Simulation summary

HSEsol run on AgSbSe2 [R-3m] finished: E_form = -0.21 eV atom⁻¹ [lab value: AgSbSe2 (Fm-3m): formation enthalpy = -91 kJ/mol, or -0.236 eV/atom (298 K, EMF)]
r2SCAN+rVV10 run on Na4(O2)(OH)2 [Cmce, orthorhombic] finished: E_form = -1.35 eV atom⁻¹
r²SCAN run on Ca2InF7 [Aem2, orthorhombic] finished: E_form = -3.66 eV atom⁻¹
r²SCAN run on Ti3MnRh2Si3 [Amm2, orthorhombic] finished: E_form = -0.89 eV atom⁻¹
r2SCAN+rVV10 run on bismuth trisulfide (Bi2S3) [R-3m, rhombohedral] finished: E_form = -0.42 eV atom⁻¹ [lab value: Bi2S3 (Pnma): formation enthalpy = -143.1 kJ/mol, or -0.2966 eV/atom (298 K, tabulated standard enthalpy of formation)]
r²SCAN run on PrPt3B [P4mm, tetragonal] finished: E_form = -0.95 eV atom⁻¹
r²SCAN run on IrBrF5 [P-1, triclinic] finished: E_form = -1.37 eV atom⁻¹
HSE06 run on KMoF4 [C2/c, monoclinic] finished: E_form = -2.70 eV atom⁻¹
PBE run on Ba2P2O7 [C2/m] finished: E_form = -2.67 eV atom⁻¹
r2SCAN+D3 run on Sb6O11 [P1] finished: E_form = -1.44 eV atom⁻¹
r2SCAN+rVV10 run on niobium(IV) bromide (NbBr4) [Cmce, orthorhombic] finished: E_form = -1.03 eV atom⁻¹
r²SCAN run on Lu3Ni2AgAl3 [P-62m, hexagonal], without spin polarization finished: E_form = -0.51 eV atom⁻¹
r2SCAN+rVV10 run on LiTiCl4 [I-4m2, tetragonal] finished: E_form = -1.96 eV atom⁻¹
r²SCAN run on LiBa2Mg3 [P6_3/mmc, hexagonal] finished: E_form = -0.06 eV atom⁻¹
r²SCAN run on CuMnVO4 [Cmcm] finished: E_form = -1.99 eV atom⁻¹
r²SCAN run on La2ZnCoO6 [R-3] finished: E_form = -2.58 eV atom⁻¹
r²SCAN run on YCuAl [P-62m, hexagonal] finished: E_form = -0.49 eV atom⁻¹
PBE run on L11 PtCu [R-3m, rhombohedral] finished: E_form = -0.16 eV atom⁻¹
r²SCAN run on Pt7Sb [Fm-3m, cubic] finished: E_form = -0.10 eV atom⁻¹
PBE run on Cs5CuSe3 [R3m] finished: E_form = -0.94 eV atom⁻¹
PBE run on calcium bromide iodide (CaIBr) [P2_1/m, monoclinic] finished: E_form = -1.86 eV atom⁻¹
r2SCAN+U run on RbNi2F6 [Fd-3m, cubic] finished: E_form = -2.34 eV atom⁻¹
r2SCAN+rVV10 run on TlCu3Br4 [I-42m, tetragonal] finished: E_form = -0.39 eV atom⁻¹
rev-vdW-DF2 run on Cs2GaSbBr6 [Fm-3m, cubic] finished: E_form = -1.17 eV atom⁻¹